Computed values

GW (G0W0 from PBE) gives cubic BaF2 a computed VBM–CBM gap of 9.49 eV. In experiments on it, the band gap is 10.5 eV.